Computed values

alpha-GeSe, -0.5% uniaxial strain along [010]; sX-LDA; calculated smallest direct gap: 1.094 eV; vs measured: unstrained GeSe (orthorhombic layered, Pnma): smallest direct gap = 1.21 eV (300 K, photoreflectance)
W₂GaAlY₂O₁₂ (space group P3̄); PET-OMAD-S (machine-learned potential); cell volume per atom: 11.2 Å³ per atom